First-principles data

We ran HSE06@PBE on the (111) antifluorite Li<sub>2</sub>Te surface (14.9 Å film) and found that its computed E<sub>g</sub> (direct) is 3.767 eV.

We ran HSE06@PBE on the (110) orthorhombic Li1 N3 Si2 surface (Cmc2<sub>1</sub>, orthorhombic) (9.2 Å film) and found that its computed E<sub>g</sub> (direct) is 5.181 eV.

When the (11-20) trigonal As2 Cd1 O6 surface (P-31m, trigonal) (9.8 Å film) is calculated with HSE06@PBE, the computed E<sub>g</sub> (direct) is 3.045 eV.

We ran HSE06@PBE on the (100) monoclinic Cd1 O3 Sn1 surface (C2/m, monoclinic) (5.8 Å film) and found that its computed E<sub>g</sub> (direct) is 2.289 eV. Experiment gives bulk Cd1 O3 Sn1 (Pnma) an optical gap of 3.0 eV (at an unstated temperature).

When a 2D sheet of orthorhombic O4 Sn3 Zn1 (Pmm2, orthorhombic) (2 layers) is calculated with HSE06@PBE, the computed E<sub>g</sub> (direct) is 2.266 eV.

When the (11-20) surface of In3Al2As5 (R3m) (8.4 Å film) is calculated with r2SCAN meta-GGA, the computed E<sub>g</sub> (direct) is 1.548 eV.

When monoclinic Bi1 Br1 Cd1 S2 (C2/m, monoclinic) is calculated with DFT (PBEsol), the computed E<sub>g</sub> (direct) is 1.727 eV.

When a 2D sheet of trigonal Au1 S1 Sc1 Se1 (P3m1, trigonal) (1 layer) is calculated with rSCAN, the computed E<sub>g</sub> (direct) is 0.471 eV.

When the (100) orthorhombic Ga2 In1 P3 surface (Imm2, orthorhombic) (7.9 Å film) is calculated with DFT-LDA, the computed E<sub>g</sub> (direct) is 1.353 eV.

We ran AM05 on rhombohedral Cd2 S5 Zn3 (R3m, rhombohedral) and found that its computed E<sub>g</sub> (direct) is 1.601 eV.

We ran HSE06@PBE on trigonal As1 Ga2 P1 (P3m1, trigonal) and found that its computed E<sub>g</sub> (direct) is 1.424 eV. As measured, GaP0.5As0.5 (alloy, F-43m) has a smallest direct gap of 2.04 eV (polycrystal, 1e+17 carriers per cm³, 300 K, electroreflectance).

We ran DFT (PBE) on the (010) high-temperature LaBO<sub>3</sub> surface (10.3 Å film) and found that its computed E<sub>g</sub> (direct) is 3.815 eV.